First-principles data

hexagonal Zn3Cu2Ca (No. 191); GAM; E_form: -0.01 eV atom⁻¹
SnGe2SiO8 (P-4); HSE06 hybrid DFT; theoretical energy band gap: 5.28 eV
Lu2CN2O2 (P63/mmc); SevenNet-l3i5 (machine-learned potential); volume: 13.2 Å^3/atom
MgInGaO4 (R3m), -2% biaxial strain in the (0001) plane; SevenNet-l3i5 (machine-learned potential); E(ε) − E(0): 7.515 meV/atom; avg. in-plane stress (+ = tension): -5.150 GPa
hexagonal tungsten(IV) sulfide (No. 186); optB86b-vdW; theoretical energy band gap: 0.00 eV [expt.: WS2 (2H, P63/mmc): band gap = 1.3 eV (indirect)]
tetragonal CuCdBaAs2 (No. 119); r2SCAN meta-GGA; volume: 23.6 Å^3/atom
orthorhombic CuRu4Ta3 (No. 47), uniaxial ε_[001] = +4.5%, ε⊥ = 0; r2SCAN meta-GGA; lowest Γ-point phonon frequency excluding acoustic modes (imaginary reported as negative): 78.34 1/cm
rhombohedral AcKSeTe (No. 160); r2SCAN meta-GGA; average electron effective mass: 0.54 m0
monoclinic Sr2Ba2AsSbI2 (No. 10); HSE06 hybrid DFT; E_form: -1.61 eV atom⁻¹
orthorhombic Cu2NiNb (No. 59); BLYP (remark: doubtful: it includes the strain energy of another functional's geometry); E_form: -0.01 eV atom⁻¹
xenotime-type lutetium(III) phosphate, at 16 GPa; optB88-vdW; volume: 10.7 Å^3/atom [expt.: LuPO4 (I41/amd) at ambient pressure: volume = 11.45 Å³/atom (diffraction)]
trigonal CoK2O2F (No. 164); DFT-LDA (remark: doubtful: it includes the strain energy of another functional's geometry); E_form: -1.86 eV atom⁻¹
fluorite-type lanthanum dihydride, biaxially strained by +3% in the (110) plane, cell otherwise fixed; DFT (PBEsol); total EPC strength λ: 0.202; electron mean free path at 300 K: 9.789 nm
ScTiAl6 (Fm-3m); DFT (PBEsol); volume: 16.1 Å^3/atom
TiO2 (Fd-3m); r2SCAN meta-GGA; volume: 12.2 Å^3/atom [expt.: TiO2 (P42/mnm): volume = 10.38 Å³/atom (diffraction)]
tetragonal ZnCdMg2Se4 (No. 115), (110) in-plane biaxial strain of +2%; r2SCAN meta-GGA; lowest Γ-point phonon frequency excluding acoustic modes (imaginary reported as negative): 42.89 1/cm; average ε∞: 5.227; n∞ (orientational average): 2.286
tetragonal AlBN2 (No. 115), biaxially strained by +2% in the (001) plane, cell otherwise fixed; HSE06+BSE; refractive index at λ = 589 nm from the Bethe–Salpeter equation: 2.148
orthorhombic Zn2Ca2AsS2Cl (No. 44); WC (remark: doubtful: it relaxed to a cell whose proportions differ from the given one's by over 8%); hole effective mass mh* harmonically averaged over directions: 0.557 m0
Ta4Mo3 (P6/mmm); r2SCAN meta-GGA; density of states N(E) averaged over approximately EF ± 0.4 eV: 0.772 states/eV per atom; highest phonon frequency at q = 0 for the cell used in the calculation: 318.6 1/cm
monoclinic TiZrTe4 (No. 10), (100) in-plane biaxial strain of +1.2%; DFT-LDA (remark: without LO-TO splitting); highest optical phonon frequency at Γ: 249 1/cm
hexagonal TlLaSe2 (No. 194); r2SCAN meta-GGA (remark: doubtful); average electron effective mass: 0.70 m0
AgCl3 (R-3m); DFT (PBEsol); E_form: -0.26 eV atom⁻¹
hexagonal cadmium(II) sulfide (No. 186); r2SCAN meta-GGA; volume: 25.4 Å^3/atom [expt.: CdS (F-43m): volume = 24.81 Å³/atom (diffraction)]
TiAg2 (I4/mmm); HSE06 hybrid DFT; theoretical energy band gap: 0.00 eV
trigonal LaLi2KP2 (No. 164); DFT-LDA; hole effective mass mh* harmonically averaged over directions: 0.424 m0; GH: 30.88 GPa; Hill-averaged Young's modulus: 73.23 GPa; C11: 105.2 GPa; C12: 13.64 GPa
rhombohedral BaB2HfO6 (No. 148), uniaxial [11-20] strain of +2%; DFT (PBEsol); volume: 12.9 Å^3/atom [expt.: unstrained BaB2HfO6 (R3c): volume = 13.00 Å³/atom (295 K, diffraction)]
tetragonal GaFe7 (No. 139); HSE06 hybrid DFT; E_form: -0.07 eV atom⁻¹
monoclinic W4SeS3Te4 (No. 6); rVV10; hole effective mass mh* harmonically averaged over directions: 0.713 m0; GH: 30.54 GPa; Hill-averaged Young's modulus: 75.46 GPa; highest phonon frequency at q = 0 for the cell used in the calculation: 372.4 1/cm; energy of mixing ΔE_mix (reference states: WSTe and WSeTe, both in space group R3m): -0.798 meV/atom; Poisson's ratio (Hill): 0.235
Li2TiF6 (Fm-3m); DFT (PBEsol); lowest Γ-point phonon frequency excluding acoustic modes (imaginary reported as negative): -223.1 1/cm; average ε∞: 2.346; optical absorption threshold at 10 per micron: 5.119 eV; spectral reflectance at 589 nm: 6.164 %; RI at 589 nm: 1.661; extinction coefficient at 589 nm: 0.000
tetragonal KLiSTe4 (No. 82); MS-B86bl; E_form: -0.17 eV atom⁻¹
TaRh2Ga (P4/mmm), on the lattice of VRh2Ga; DFT (PBEsol); nearest-neighbor distance averaged over all atoms: 2.565 Å; mean Ta-site bond distance (CN = 12): 2.736 Å
cubic La2BaSe4 (No. 227); r2SCAN+D3(BJ); hole effective mass mh* harmonically averaged over directions: 0.929 m0